Simulation summary

At the B1WC level, Ta incorporated on the Se sublattice in beta-indium(II) selenide (1 out of 16) (remark: doubtful) shows a calculated max. energy gap near EF of 0.361 eV. Experimentally, undoped InSe (P63/mmc) has a band gap of 1.34 eV (12 K, photoluminescence).